We ran MACE-MPA-0 (machine-learned potential) on C1 N4 Si2 (P2₁/m, monoclinic) (ε_[010] = +2%, uniaxial) (remark: without LO-TO splitting) and found that its highest zone-center phonon is 950 cm⁻¹. When C4 W3 Zr1 (R3̄m, rhombohedral) is calculated with LDA, the density of states within about 0.2 eV of the Fermi level is 0.407 states/eV per atom. As measured, K3NaCr2O8 (P-3m1) has a = 5.857, c = 7.521 Å (diffraction) and a density of 2.767 g/cm³ (hexagonal). We ran PBEsol on glaserite-type K₃NaCr₂O₈ and found that its lattice constant a is 5.823 Å, its lattice constant c is 7.485 Å, its density is 2.813 g/cm³, its mean distance to the nearest neighbour is 1.915 Å, its shortest distance from K to its first shell of neighbours is 2.568 Å and its longest distance from K to its first shell of neighbours is 2.894 Å. We ran LDA on Mn2Ir4HgGe (R-3m) and found that its formation energy is 0.10 eV per atom. We ran HSE06 on a sheet of AsSbSeTe2 and found that its electron affinity is 4.21 eV. Experiment gives FeNi (P4/mmm) a volume of 11.49 Å³/atom (diffraction). We ran EAM (force field) on FeNi (Pm-3m) and found that its volume is 11.6 Å³ per atom. We ran PBEsol on Ir1 Ni1 Si2 (P4mm, tetragonal) and found that its density is 10.13 g/cm³, its mean distance to the nearest neighbour is 2.355 Å, its lattice constant a is 3.204 Å, its lattice constant c is 4.902 Å and its mean distance from the Ir site to its 10 nearest neighbours is 2.598 Å. When NbZrTaO6 (P3m1) is calculated with LDA (remark: doubtful: it includes the strain energy of another functional's geometry), the formation energy is -3.09 eV per atom. When Al2 Cu3 O6 Y1 (C2/m, monoclinic) is calculated with PBEsol, the volume is 11.4 Å³ per atom. When Ca5 O6 Zn1 (P6̄m2, hexagonal) ((0001) biaxial strain, ε = -1.5%) is calculated with PBE+D3, the hole mass (harmonic mean over directions) is 3.920 m_e. When In3 N4 Sc1 (P3m1, trigonal) is calculated with PBEsol (remark: without LO-TO splitting), the highest zone-center phonon is 615 cm⁻¹. We ran PBE on Ge1 O6 Sn1 Zn2 (R3, rhombohedral) ((101̄0) biaxial strain, ε = +0.75%) and found that its hole mass (harmonic mean over directions) is 2.717 m_e. Experimentally, SiO2 (phase not stated) has a formation enthalpy of -217.7 kcal/mol (298 K, crystalline). When SiO2 (I4/mmm) is calculated with LDA (remark: doubtful: it includes the strain energy of another functional's geometry), the formation energy is -2.94 eV per atom. We ran PET-OMat-S (machine-learned potential) on Cd3 Te4 Zn1 (P3m1, trigonal) and found that its lowest optical phonon at the zone centre (negative if imaginary) is 25.16 cm⁻¹. When MgSn5O6 (P4mm) (-0.8% biaxial strain in the (001) plane) is calculated with r2SCAN+D3(BJ), the electron effective mass is 0.37 electron masses. We ran LDA on La1 O3 Y1 (P3̄m1, trigonal) ((0001) biaxial strain, ε = +1.6%) and found that its strain normal to the (0001) plane is -2.028 %. When In1 N2 Sc1 (C2/m, monoclinic) ((001) biaxial strain, ε = -2%) is calculated with RPBE, the computed smallest direct gap is 2.160 eV. We ran PBE on MgZn7S8 (P3m1) (+3% biaxial strain in the (0001) plane, other dimensions held) and found that its mean distance to the nearest neighbour is 2.401 Å, its shortest distance from S to its first shell of neighbours is 2.386 Å and its longest distance from S to its first shell of neighbours is 2.490 Å. When ScGe2SbTe5 (P3m1) is calculated with LDA (remark: doubtful: it includes the strain energy of another functional's geometry), the formation energy is -0.39 eV per atom. When Cr2Cu9Sb3 (Pm) is calculated with PBE, the volume is 14.9 Å³ per atom. When H2 O6 Te1 Zr1 (R3̄, rhombohedral) (under 16 GPa pressure) is calculated with HSE06@PBE, the computed smallest direct gap is 5.598 eV. We ran PBEsol on Mn1 O4 Ru1 (Pmmm, orthorhombic) ((001) biaxial strain, ε = -2%) and found that its computed band gap is 0.00 eV. When Fe11 Mn6 Y2 (R3̄m, rhombohedral) is calculated with PBE, the volume is 12.8 Å³ per atom. When Mg1 O1 (rocksalt, Fm-3m) is measured, the highest zone-centre phonon is 396 cm⁻¹ (single crystal, 300 K, infrared spectroscopic ellipsometry). When Mg1 O1 (P6₃/mmc, hexagonal) is calculated with PBEsol (remark: without LO-TO splitting), the highest zone-center phonon is 671 cm⁻¹.